First-principles data

When a (110)-oriented surface of rock-salt calcium telluride in Fm-3m (11.1 Å thick film) is calculated with PBE+D3(BJ), the CBM depth below vacuum is 2.98 eV. In the lab, CaTe (Fm-3m) shows an electron affinity of 3.53 eV (temperature dependence of conductivity and thermionic emission).